Simulation summary

DFT-LDA predicts that CdZn2SSe2 (Cm) has an electron effective mass m* of 0.08 m_0.

GGA-PBEsol gives the (010) facet of Nb₂TiN₃ (#63) (slab thickness = 15.3 Å) an electron work function of 3.70 eV.

SevenNet-l3i5 (machine-learned potential) gives HfZrO₄ (HZO) (#7) a formation energy per atom of -3.42 eV/atom.

revPBE predicts that a neutral K monovacancy (V_K) in KBBF (Be₂KBO₃F₂) (36-atom supercell, referenced to the pure elements) (remark: doubtful: it includes the strain energy of another functional's geometry) has an E_form of 6.07 eV.

r2SCAN+D3(BJ) gives a neutral Se monovacancy (V_Se) (next to 3 Sn) in SnGeSe₄ (#164) (24-atom host supercell) an average outward movement of the atoms coordinating the defect site of 0.010 angstrom and a largest host-atom relaxation distance of 0.522 angstrom.

HSE06@PBE predicts that the (112̄0) facet of CuPt-type GaInP₂ (slab thickness = 4.0 Å) has an EA of 3.39 eV.

PBE+D3(BJ) gives a freestanding sheet of rhombohedral indium monoselenide (layer count 1) an ionization energy of 5.99 eV.

HSE gives the (001) facet of Mo₂WSi₆ (#21) (slab thickness = 19.9 Å) (remark: doubtful: the step to a band edge, which was taken from another method's bands, may not hold here) a theoretical Eg of 0.00 eV.

HSE06@PBE gives the (010) facet of Ge₂SiN₄ (#11) (slab thickness = 6.1 Å) an ionization energy of 7.01 eV.

r2SCAN+D3(BJ) predicts that a freestanding sheet of VOCl (vanadium(III) oxychloride) (#59) (layer count 1) has an ionization energy of 5.75 eV.

r²SCAN gives a neutral Te antisite on the Se site (Te_Se) (site 2 of 3) in a sheet of InSb₃Se₃Te₃ (20-atom supercell, referenced to the pure elements) (remark: doubtful: it includes the strain energy of another functional's geometry) an E_form of 0.19 eV.

PBE+D3 gives a sheet of BiSb3Se3Te3 (Pm) (1 layer) (remark: doubtful: it includes the strain energy of another functional's geometry) a formation energy per atom of -0.15 eV/atom.

GGA-PBEsol predicts that the (110) facet of rock-salt titanium nitride (slab thickness = 9.0 Å) has a surface energy per unit area of 3.10 J m-2.

GGA-PBE predicts that substitutional Sb on the Te site (Sb_Te) in Cd₂BaCTe (#156) (1 in every 6 substituted) has an a-axis length of 4.379 angstrom, a unit-cell parameter c of 7.977 angstrom, a mean dopant-site bond length (CN = 7) of 3.200 angstrom and a relative variation of the volume per atom of -0.457 %.

DFT-LDA gives substitutional Sn on the Sb site (Sn_Sb) in AlIn₂As₂Sb (#156) (-1.6% biaxial strain in the (0001) plane (indexed on the ordered cell), 1 in 4) (remark: doubtful) a total magnetic moment per cell of 0.002 μB and a maximum atom-resolved spin moment of 0.001 μB.

GGA-PBE predicts that sudburyite (PdSb) (P63/mmc) has an electronic DOS in a window of about ±0.2 eV centered on the Fermi energy of 0.474 states/eV per atom.

DFT-LDA gives In4AsPO10 (P1) (remark: doubtful) a directionally averaged hole effective mass (harmonic mean) of 2.212 m_0.

rigid-ion Morse (force field) gives the (001) facet of MgO (magnesium oxide) (#225) (slab thickness = 4.2 Å) a surface energy per unit area of 1.10 J m-2. Experiment gives it a surface energy of 1.2 J/m² (rock-salt, (001) face).

rSCAN predicts that the (110) facet of AlSb (aluminum antimonide) (#216) (slab thickness = 11.0 Å) has an ionization energy of 5.13 eV. In the lab, it shows an ionisation energy of 5.22 eV (single crystal, (110) face, 2e+17 carriers per cm³, 300 K, p-type, photoemission threshold).

GGA-PBE predicts that MgSb₂O₆ (magnesium antimonate) (#136) has a theoretical Eg of 1.43 eV. Experimentally, it has an optical gap of 4.3 eV (powder, optical).

DFT-LDA predicts that the (11-20) surface of Ge3C (P3m1) (7.2 Å film) has a surface energy per unit area of 0.67 J m-2.

MEAM (force field) predicts that the (100) surface of B19 TiPt (Pmma) (13.7 Å film) has a surface energy per unit area of 2.52 J m-2.

r²SCAN gives a neutral Ba monovacancy (V_Ba) in WSrBa₂O₆ (#148) (30-atom host supercell) an average outward movement of the atoms coordinating the defect site of 0.178 angstrom and a largest host-atom relaxation distance of 0.283 angstrom.

WC gives the (110) facet of MgCaGe (#216) (slab thickness = 4.8 Å) (remark: doubtful: it includes the strain energy of another functional's geometry) a surface energy per unit area of 0.78 J m-2.